DFT results

With PET-OMAD-S (machine-learned potential), we obtain for CHfNZr (R3m) ((0001) plane strained biaxially by +2%) a strain energy Es of 13.13 meV per atom and a mean in-plane stress (negative in compression) of 8.587 GPa.
With MACE-MPA-0 (machine-learned potential), we obtain for AlIrRuTi (P4mm) ((110) plane strained biaxially by +2.4%) (remark: without LO-TO splitting) a highest-frequency Γ mode without LO–TO splitting of 335 cm⁻¹.
Calculations on FeCoMn (P3m1) with DFT-r2SCAN yield a density of states within about 0.2 eV of the Fermi energy of 1.113 states/eV per atom, a mean magnitude of the group velocity on the Fermi surface of 2.600 10⁵ m/s, a DOS spin polarization near EF of 0.11 % and a maximum spin magnetic moment on a single atom of 2.543 μB.
With DFT-r2SCAN, we obtain for As2Ga3Sb (I-4m2) a heat of formation of -0.35 eV/atom.
Calculations on InGaS2 (P-6m2) (+2% biaxial strain in the (0001) plane, other dimensions held) with PBE+rVV10L yield an effective mass of electrons of 0.15 m_0.
Calculations on CHfW (Pnma) with DFT-PBE yield a density ρ of 14.62 g/cc, an average distance from each atom to its closest neighbor of 2.174 angstrom, a lattice constant a of 11.06 angstrom, a b of 3.124 angstrom, a c-axis lattice parameter of 4.921 angstrom and a mean distance between the tungsten site and the 3 closest atoms of 2.139 angstrom.
With DFT-PBEsol, we obtain for CoRu2W (P4/mmm) a min. optical phonon freq. at Γ (imag. as negative) of 123.2 cm⁻¹.
Calculations on Cd2SeS (Pmn21) (+1% biaxial strain in the (001) plane) with MACE-MPA-0 (machine-learned potential) yield a volume per atom of 28.3 Å³/atom.
Calculations on MoSSe (P-6m2) (+1% strain applied along the [11-20] axis) with rev-vdW-DF2 yield an effective mass of electrons of 0.64 m_0.
With DFT-PBEsol, we obtain for AuCNS (P63mc) a volume per atom of 20.6 Å³/atom.
As measured, unstrained BP (F-43m) has a volume of 11.77 Å³/atom (diffraction). Calculations on BP (P63/mmc) (-1% uniaxial strain along [1-100]) with DFT (LDA) yield a volume per atom of 15.3 Å³/atom.
With r2SCAN+SOC, we obtain for AsLi2O12SbSr6 (R-3) ((11-20) plane strained biaxially by -0.8%) an effective mass of electrons of 0.46 m_0.
With DFT (LDA), we obtain for GeSbScTe4 (R3m) ((0001) plane strained biaxially by -0.8%) a strain energy Es of 0.990 meV per atom and a mean in-plane stress (negative in compression) of -0.641 GPa.
In experiments on unstrained Ag (P63/mmc), the volume is 17.81 Å³/atom (diffraction). With PET-OMat-S (machine-learned potential), we obtain for hcp silver (P63/mmc) ((0001) plane strained biaxially by -1%) a volume per atom of 17.7 Å³/atom.
Calculations on HfNbO4 (P-4m2) (-0.75% strain applied along the [100] axis) with PET-OMat-S (machine-learned potential) yield a strain energy Es of 0.374 meV per atom and a tension-positive uniaxial stress of -1.591 GPa.
Calculations on WRuN2 (P3m1) with PET-OMat-S (machine-learned potential) yield a heat of formation of 0.06 eV/atom.
With DFT-r2SCAN, we obtain for Os (osmium) (P63/mmc) (+2% strain applied along the [11-20] axis) a density of states within about 0.2 eV of the Fermi energy of 0.566 states/eV per atom, a mean magnitude of the group velocity on the Fermi surface of 8.067 10⁵ m/s, a strain energy Es of 10.66 meV per atom and a tension-positive uniaxial stress of 11.99 GPa.
With PET-OMAD-S (machine-learned potential), we obtain for InSe (indium monoselenide) (I4/mcm) a min. optical phonon freq. at Γ (imag. as negative) of -30.95 cm⁻¹.
With SevenNet-0 (machine-learned potential), we obtain for B3Fe4 (C2/c) a Voigt–Reuss–Hill shear modulus of 93.30 GPa, a Hill-averaged Young's modulus of 249.7 GPa, a Hill-averaged Poisson ratio of 0.338, a longitudinal acoustic velocity (polycrystalline average) of 7.372 km s⁻¹, a polycrystalline shear wave velocity of 3.644 km s⁻¹ and a Debye temperature from elastic constants of 593.6 K.
Calculations on O8Ti3W (P2/m) with DFT-PBEsol yield a d_min(Ti–first shell) of 1.906 angstrom and a maximum distance from Ti to its first-shell neighbors of 2.006 angstrom.
With DFT-PBE, we obtain for O4TiV (P-421m) a density of states within about 0.4 eV of the Fermi energy of 0.372 states/eV per atom, a DOS spin polarization near EF of 92.13 % and a maximum spin magnetic moment on a single atom of 1.073 μB.
With PBE+D3(BJ), we obtain for MoS8VW2 (P3m1) a density of states within about 0.4 eV of the Fermi energy of 0.154 states/eV per atom, a DOS spin polarization near EF of -23.52 % and a maximum spin magnetic moment on a single atom of 0.718 μB.
Calculations on SnC (tin carbide) (R3m) with DFT-PBEsol yield a density ρ of 6.685 g/cc, an average distance from each atom to its closest neighbor of 2.025 angstrom, a lattice constant a of 3.547 angstrom, a c-axis lattice parameter of 35.77 angstrom and a Sn-site bond distance averaged over the first neighbor shell of 2.193 angstrom.
Calculations on TiWAl2 (Pmmm) with EAM (force field) yield a compression modulus of 116 GPa.